Calculated properties

At the r2SCAN meta-GGA level, NiSr2H4 (Pnma) shows a net magnetization of 0.0 μB/atom.
According to r2SCAN+rVV10, Cu2AgCsTe2 (C2/m) has a volume per atom of 26 Å^3/atom.
At the r2SCAN+rVV10 level, CONBr (Cm) shows a net magnetization of 0.0 μB/atom.
According to r2SCAN+rVV10, SrPtSb-type PtBaAs (spin-restricted) has a compression modulus of 78 GPa.
According to r2SCAN meta-GGA, Cs6Ni2O7 (C2/m) has a formation energy from the elements of -1.2 eV per atom.
At the r2SCAN meta-GGA level, Fe4Co4Rh (P4/mbm) shows a net magnetization of 2.3 μB/atom.
According to DFT (PBE), MgEu2 (I4/mcm) has a compression modulus of 18 GPa.
At the r2SCAN meta-GGA level, Au2Gd (Imma) shows a net magnetization of 2.5 μB/atom.
According to r2SCAN meta-GGA, Cs2HgPb (Cmcm) has a volume per atom of 48 Å^3/atom.
According to r2SCAN+rVV10, KH3C2O6 (R-3) has a formation energy from the elements of -1.4 eV per atom.
According to DFT (PBE), Sn3Zr5Li (P63/mcm) has a ρ of 6.98 g/cm³, an energy relative to competing phases of 47 meV/atom, a cohesive energy per atom of 5.14 eV per atom and a total density of states (TDOS) at EF of 0.59 per eV per atom.
At the HSE06 hybrid DFT level, SrS2O6 (strontium dithionate) (P21/c) shows a calculated band gap of 7.4 eV.
At the r2SCAN meta-GGA level, beta-BaZn2As2 (I4/mmm) (no spin) shows a volume per atom of 23 Å^3/atom. Experimentally, BaZn2As2 (Pnma) has a volume of 23.19 Å³/atom (diffraction).
According to DFT (PBE), IrCeSi2 (Cmcm) has a formation energy from the elements of -0.9 eV per atom.
At the DFT (PBE) level, zircon-type scandium phosphate (I41/amd) shows a calculated smallest direct gap of 4.74 eV.
At the r2SCAN+U level, NiLi3O4 (P41212) shows a volume per atom of 8 Å^3/atom.
According to r2SCAN meta-GGA, Ta6Zn17 (P4/mmm) (no spin) has a ρ of 10.47 g/cm³, a cohesive energy per atom of 3.18 eV per atom and a total density of states (TDOS) at EF of 0.307 per eV per atom.
At the r2SCAN+U level, MnCuNaO4 (C2/m) shows a formation energy from the elements of -1.5 eV per atom.
According to DFT (PBEsol), AgNaF4 (I4/mcm) has a volume per atom of 14 Å^3/atom. In experiments on it, the volume is 13.50 Å³/atom (diffraction).
At the r2SCAN meta-GGA level, ZrBeC (P-6m2) shows a calculated band gap of 0.0 eV.
At the DFT (PBE) level, IrBa2H5 (P4/nmm) shows a ρ of 5.92 g/cm³, an energy relative to competing phases of -43 meV/atom and a cohesive energy per atom of 3.36 eV per atom.
At the DFT (PBE) level, CsAlF4 (cesium tetrafluoroaluminate) (C2/c) shows a net magnetization of 0.0 μB/atom.
According to r2SCAN meta-GGA, CaTiB2O6 (R-3) has a volume per atom of 10 Å^3/atom.
According to r2SCAN+D4, H3PO2 (P21) has a formation energy from the elements of -1.1 eV per atom. As measured, H3PO2 (phase not stated) has a formation enthalpy of -145.5 kcal/mol (298 K).